First-principles data

Formula & Space group & System & observed & Method & Remark & Result \\
\hline
purple plague (AuAl2) & Fm-3m & - & - & rMS-RPBEl & - & mean density of states in a window of roughly ±0.2 eV centred on E$_F$ 0.301 states/eV per atom; ⟨v$_F$⟩ 11.09 10⁵ m/s \\
LiMnRu$_2$ & Fm$\bar{3}$m & - & - & r2SCAN & not the ground state; doubtful & volume per atom 12.7 A^3/atom \\
Ag$_3$BiInSn & R3 & shear strain of +4.5% between the [0001] and [1$\bar{1}$00] directions & - & PBEsol & doubtful: the cells may differ in a second way, such as a distortion that only some of them made, so their differences needn't come from the stated change & E$_{strain}$ -0.015 meV/atom; shear component of the stress tensor 0.169 GPa \\
ordered OsSbTe$_{0.5}$S$_{0.5}$ & P$\bar{1}$ & -3.6% uniaxial deformation along [010], cell otherwise fixed & - & HSEsol & - & calculated min. direct gap 1.415 eV \\
Ba2PbZr3O9 & C2 & +3.6% biaxial strain in the (100) plane & - & HSE06 & - & calculated band gap 4.56 eV \\
Cs$_2$Hg$_2$S$_3$ & C2/m & - & - & PET-OMAD-S (machine-learned potential) & - & volume per atom 30.9 A^3/atom \\
Cu$_3$Ti$_2$ & P4/nmm & +3.6% biaxial (001) strain at constant perpendicular cell length & - & r²SCAN+D3(BJ) & - & mean density of states in a window of roughly ±0.2 eV centred on E$_F$ 0.354 states/eV per atom; spin polarization near the Fermi level -4.05 %; max. atomic spin moment m$_s$ 0.342 Bohr magnetons; E$_{strain}$ 34.62 meV/atom; mean in-plane stress (negative in compression) 10.69 GPa \\
FeH$_6$Mg$_2$ & Fm$\bar{3}$m & - & volume 7.38 Å³/atom (diffraction) & MACE-MPA-0 (machine-learned potential) & - & volume per atom 7.2 A^3/atom \\